DFT results

We ran DFT-LDA on K₂Mn₂O₃ (space group #14) (-2.25% biaxial strain in the (100) plane, other dimensions held) and found that its magnetization M is 1.4 μB/atom.
We ran WC on a two-dimensional structure of WSSe (-2.4% biaxial strain in its plane) and found that its calculated E_g (direct) is 2.171 eV.
When PdNi (space group P-6m2) (+1.5% biaxial strain in the (10-10) plane) is calculated with CHGNet 0.3.0 (machine-learned potential), the elastic strain energy is 3.947 meV atom⁻¹ and the direction-averaged in-plane stress σ_ip (positive for tension) is 2.956 GPa.
We ran MACE-MPA-0 (machine-learned potential) on Ag₃Sn (space group #221) and found that its volume per atom is 20 Å³/atom. Experimentally, Ag3Sn (Pmmn) has a volume of 18.49 Å³/atom (diffraction).
When TaMoSe₄ (space group #187) (+1% uniaxial strain along [11-20]) is calculated with PBE+D3(BJ), the calculated band-gap energy is 0.0 eV.
When TaWGe₄ (space group #65) is calculated with DFT (PBEsol), the calculated band-gap energy is 0.0 eV.
When PtNi₃ (space group #12) (+1% uniaxial strain along [001], other dimensions held) is calculated with DFT (PBE), the avg. NN distance r_NN is 2.543 angstrom, the distance from nickel to the closest atom in its first coordination shell is 2.534 angstrom and the maximum first-shell Ni–neighbour separation r_max is 2.633 angstrom.
When NbSe₂ (space group #194) is calculated with r2SCAN+rVV10, the volume per atom is 22 Å³/atom. In experiments on it, the volume is 21.44 Å³/atom (diffraction).